Calculated properties

Bi3FeO7 (P2_1) was studied in r2SCAN+U, where its modulus of rigidity equals 51 GPa and its Young's modulus equals 130 GPa. Cu2InAlTe4 (I-4) was studied in r2SCAN+rVV10, Reuss's bound at 300 K, where its bulk modulus (Reuss bound) at 300 K calculated with r²SCAN equals 53.3 GPa. delafossite AgAlO2 (R-3m) (bands: hse06, direction: fastest, kelvin: 300, field: 300, length: 50, deformation: 0.5) was studied in ensemble Monte Carlo (on r2SCAN's valleys corrected by HSE06, with an input set by hand) (remark: with an input chosen by hand), where its electron vd (300 kV/cm) equals 2.31 10⁷ cm/s, its average energy per electron in an electric field of 300 kV/cm equals 0.220 eV, its transient electron drift velocity averaged over the initial 50 nm at 300 kV/cm equals 2.23 10⁷ cm/s and its electron drift mobility in the field direction from Monte Carlo simulation equals 310 cm2/V·s. Within hybrid DFT (HSE06), ordered In0.75Al0.25P (P-43m) (elements: metals) is found to have an E_form of the lowest-energy stoichiometric antisite pair of -0.02 eV. Within r2SCAN, quasi-harmonic to first order, MgTe (F-43m) is found to have a direction-averaged linear expansion coefficient αL(300 K) computed with the r2SCAN functional of 6.0 ppm/K, an average linear thermal expansion coefficient from 300 to 1000 K calculated with r2SCAN of 6.6 ppm/K, a r2SCAN Grüneisen parameter γ at 300 K of 0.58 and an isochoric temperature derivative of pressure at 300 K from r2SCAN of 0.67 MPa/K. HgZnSeS (R3m) was studied in Boltzmann equation in r2SCAN, where its coherence fraction κC/(κP + κC) at 300 K from r2SCAN BTE calculations equals 4.02 %, its max/min LTC anisotropy at 300 K (DFT-r2SCAN + BTE) equals 1.95, its r2SCAN BTE phonon thermal conductivity κph in the direction of poorest heat conduction at 300 K equals 1.21 W/m-K, its average frequency-normalised phonon linewidth at 300 K (Boltzmann transport, r2SCAN) equals 4.79 % and its directionally averaged lattice contribution to the thermal conductivity at 300 K (DFT, r2SCAN) equals 2 W/m-K. NaSr7Ru2O12 (R32) was studied in DFT (r2SCAN), where its ΔHf equals -2.5 eV atom⁻¹. Within DFT (r2SCAN), Pt5Ge (C2/m) is found to have a density ρ of 18.92 g/cm³, an energy relative to the most stable decomposition products of 17 meV atom⁻¹, a cohesive energy (E_coh) of 5.56 eV atom⁻¹ and an electronic DOS g(EF) of 0.66 per eV per atom. Within r2SCAN+rVV10, PbLa2Te4 (C2/m) is found to have a modulus of rigidity of 13 GPa and a Young's modulus of 35 GPa. Within DFT (r2SCAN), scheelite-type potassium pertechnetate (I4_1/a) is found to have a volume per atom of 17 Å³/atom. When KTcO4 (I41/a) is measured, the volume is 16.99 Å³/atom (diffraction). Ta8B11 (Imm2) was studied in DFT (r2SCAN), where its density ρ equals 13.21 g/cm³, its energy relative to the most stable decomposition products equals 18 meV atom⁻¹, its cohesive energy (E_coh) equals 7.74 eV atom⁻¹ and its electronic DOS g(EF) equals 0.23 per eV per atom. Within Boltzmann equation in r2SCAN, Tm2AlS (Cmcm) (remark: without scattering by electrons; metallic, and in good metals electrons carry most of the heat; the lattice part leaves out scattering by electrons, so may be too high) is found to have a max/min LTC anisotropy at 300 K (DFT-r2SCAN + BTE) of 1.77, a r2SCAN BTE phonon thermal conductivity κph in the direction of poorest heat conduction at 300 K of 5.71 W/m-K and a directionally averaged lattice contribution to the thermal conductivity at 300 K (DFT, r2SCAN) of 8.15 W/m-K. adelite (CaMg(AsO4)(OH)) (temperature: 300, mass of: Mg, mass: 65.4) was studied in Boltzmann equation in the hybrid HSE06, with Mg's mass set to 65.4, where its orientationally averaged κph at T = 300 K from the BTE with HSE06 force constants and an artificial mass for one element equals 2.43 W/m-K, its lattice thermal conductivity along the most conductive direction at 300 K from the Boltzmann transport equation (HSE06, atomic mass of one element changed) equals 2.72 W/m-K, its lattice thermal conductivity along the least conductive direction at 300 K (BTE, HSE06, atomic mass of one element changed) equals 2.14 W/m-K, its lattice thermal conductivity anisotropy ratio κ_max/κ_min at 300 K (BTE, HSE06, one element's mass changed) equals 1.27, its isotopically pure κ_lat at 300 K (orientational average, phonon BTE, HSE06, mass substitution on one element) equals 2.45 W/m-K and its average phonon linewidth-to-frequency ratio at 300 K from the HSE06 Boltzmann transport equation with the mass of one element altered equals 2.90 %. monoclinic dinitrogen tetroxide was studied in BSE on r2SCAN, where its O K-edge XLD equals 6.61 Mb and its Bethe-Salpeter exciton binding energy Eb of the first O 1s absorption peak equals 5.4 eV. Al8Se (I4/mmm) was studied in DFT (r2SCAN), where its ΔHf equals 0.1 eV atom⁻¹. YAgCr2O8 (I-4m2) was studied in r2SCAN+U, where its volume per atom equals 13 Å³/atom. Within DFT (r2SCAN), Mn2Pd4GaSb (P4/mmm) is found to have a magnetization M of 1.1 μ_B/atom. Within HSE06 with spin-orbit coupling, Sn2TeS (P21/m) is found to have a calculated band gap Eg of 0.8 eV. Within hybrid DFT (HSE06), SrZnOSe (P6_3mc) is found to have a calculated Eg^dir of 3.19 eV. Ca2ZnSe3 (Cc) was studied in r2SCAN+rVV10, where its bulk modulus B0 equals 40 GPa. Within DFT (r2SCAN), AgZn2AlSe4 (I-42m) is found to have an ε_elec from r2SCAN of 6.34. B1 thorium monoselenide was studied in DFT (r2SCAN), where its volume per atom equals 26 Å³/atom. Experiment gives it a volume of 25.19 Å³/atom (diffraction). The (106) surface of AgCdAlTe3 (I-42d) was studied in DFT (r2SCAN), where its surface formation energy equals 0.3 J m-2. ordered BeTe0.5Se0.5 (I-42d) was studied in hybrid DFT (HSE06), where its calculated Eg^dir equals 2.93 eV. Li2RhGa (F-43m) (compare: elements) was studied in DFT-PBEsol, where its GGA-PBEsol atomic volume equals 12.93 Å³/atom and its E_f (PBEsol) equals -0.456 eV atom⁻¹. Experiment gives it a volume of 13.72 Å³/atom (diffraction). Within DFT (r2SCAN), the (001) surface of Y5SnTe4 (I4/m) is found to have a surface formation energy of 0.5 J m-2. Within hybrid DFT (HSE06), Ag2ZnSnS4 (I-42m) is found to have a BTE-calculated κ_latt in the direction of easiest heat flow at 300 K (DFT-HSE06) of 2.30 W/m-K and an increase in lattice thermal conductivity on isotopic purification at 300 K (HSE06) of 0.86 %. Within r2SCAN+rVV10, KPb4S5 (I4/m) is found to have a bulk modulus B0 of 51 GPa. TiNbB4 (P6/mmm) was studied in DFT (r2SCAN), where its electron–phonon coupling constant times mean square phonon energy (r2SCAN, including any spin–orbit correction) equals 948 meV², its logarithmic moment ω_log of the Eliashberg spectral function at the r2SCAN level, after any spin-orbit correction equals 43.6 meV and its μ₀H_c(0 K) equals 0 mT. Within r2SCAN+rVV10, CdIn2GeAs4 (I-4) is found to have a ΔHf of -0.2 eV atom⁻¹. Within r2SCAN, with independent particles, Fe5Al2Si (I4/mmm) is found to have a k (film, λ = 365 nm) of 2.56 and a film n at 365 nm of 2.18. Cd2SnO4 (Pbam) was studied in r2SCANh, where its calculated band gap Eg equals 2.0 eV.